At the HSE06 hybrid DFT level, CsFeMoO₅ (Pna2₁) shows a theoretical direct band gap of 3.14 eV.

According to HSE06 hybrid DFT, SbO(AsO₄) (C2/c) has a theoretical direct band gap of 4.00 eV.

At the HSE06 hybrid DFT level, ordered CrSeI₀.₅Br₀.₅ (Pmm2) shows a theoretical direct band gap of 1.05 eV.

At the HSE06 hybrid DFT level, Sb₂Te₂S (R-3m) shows a theoretical direct band gap of 0.46 eV.

At the r2SCAN meta-GGA level, CaMg5Zn3P6 (P31m) shows a theoretical direct band gap of 1.61 eV.

In the lab, CdBr2 (R-3m) shows a band gap of 4.5 eV. According to HSE06 hybrid DFT, CdBr₂ (cadmium bromide) (Pnnm) has a theoretical direct band gap of 3.20 eV.

In experiments on La2O3 (C-form, Ia-3), the optical gap is 5.6 eV (film, onset of strong absorption, UV absorption edge). According to HSE06 hybrid DFT, cubic La2O3 (Ia-3) has a theoretical direct band gap of 5.09 eV and a theoretical E_gap with SO coupling of 4.91 eV.

According to r2SCAN+rVV10, Bi2SnS5 (P21/m) has a theoretical direct band gap of 1.43 eV.

As measured, ZrIrSb (F-43m) has a smallest direct gap of 1.9 eV (powder, diffuse reflectance). At the r2SCAN meta-GGA level, ZrIrSb (F-43m) shows a theoretical direct band gap of 2.05 eV.

At the r2SCAN meta-GGA level, LaMnN2 (C2) shows a theoretical direct band gap of 0.31 eV.

At the HSE06 hybrid DFT level, Au₃AlO₄ (P-1) shows a theoretical direct band gap of 1.55 eV.

At the HSE06 hybrid DFT level, GaAsSe (Pm) shows a theoretical direct band gap of 1.80 eV.

Measurements on BaAl2O(BO3)2 (R32) find an optical gap of 6.19 eV. At the HSE06 hybrid DFT level, BaAl₂O(BO₃)₂ (R32) shows a theoretical direct band gap of 6.45 eV.

At the HSE06 hybrid DFT level, K₄(S₂)(CO₃) (P-6m2) shows a theoretical direct band gap of 3.43 eV.

According to HSE06 hybrid DFT, LiSbF6 (R-3) has a theoretical direct band gap of 7.80 eV.

According to HSE06 hybrid DFT, Al(N3)3 (Pm-3m) has a theoretical direct band gap of 5.19 eV.

As measured, La2MoO6 (I-42m) has a band gap of 3.65 eV (powder, absorption edge from reflection spectrum). At the HSE06 hybrid DFT level, La₂MoO₆ (P-1) shows a theoretical direct band gap of 2.12 eV and a theoretical E_gap with SO coupling of 2.10 eV.

According to HSE06 hybrid DFT, Tl₂YCuSe₃ (P6₃/mmc) has a theoretical direct band gap of 1.69 eV and a theoretical E_gap with SO coupling of 0.78 eV.

According to HSE06 hybrid DFT, B₂O₂S (I4₁) has a theoretical direct band gap of 6.13 eV.

According to HSE06 hybrid DFT, Bi₂VO₅ (Pbcn) has a theoretical direct band gap of 2.26 eV, a theoretical density of 8.26 g/cm^3 and an E_compound − E_competing phases of 156 meV atom⁻¹.

According to HSE06 hybrid DFT, Cr2Mo3N6 (Cm) has a theoretical direct band gap of 0.28 eV.

At the HSE06 hybrid DFT level, AlGeSe (P2/m) shows a theoretical direct band gap of 1.37 eV and a theoretical E_gap with SO coupling of 1.29 eV.

According to r2SCAN+rVV10, GeV2Se5 (P21/m) has a theoretical direct band gap of 0.60 eV.

According to r2SCAN meta-GGA, Ba₂Sb₂Te₅ (Pnma) has a theoretical direct band gap of 0.84 eV.

At the HSE06 hybrid DFT level, Sr₁₂Pb₄Po₃Te₁₃ (Im-3m) shows a theoretical direct band gap of 1.86 eV.

According to r2SCAN+U, MgPO₄ (C2/m) (spin-paired calculation) has a theoretical direct band gap of 4.79 eV.

At the HSE06 hybrid DFT level, MgSO3·5H2O (P1) shows a theoretical direct band gap of 6.69 eV.

At the r2SCAN+U level, Al₃VO₆ (R3) shows a theoretical direct band gap of 1.80 eV.

At the r2SCAN+rVV10 level, LaBi3O6 (Ia-3) shows a theoretical direct band gap of 3.19 eV.

According to r2SCAN+U, Fe₃AlO₆ (Pna2₁) has a theoretical direct band gap of 2.47 eV.

At the r2SCAN meta-GGA level, AuGaZrO₄ (P-1) shows a theoretical direct band gap of 0.80 eV.

At the r2SCAN+U level, LaNiInRuO₆ (P2/c) shows a theoretical direct band gap of 0.57 eV.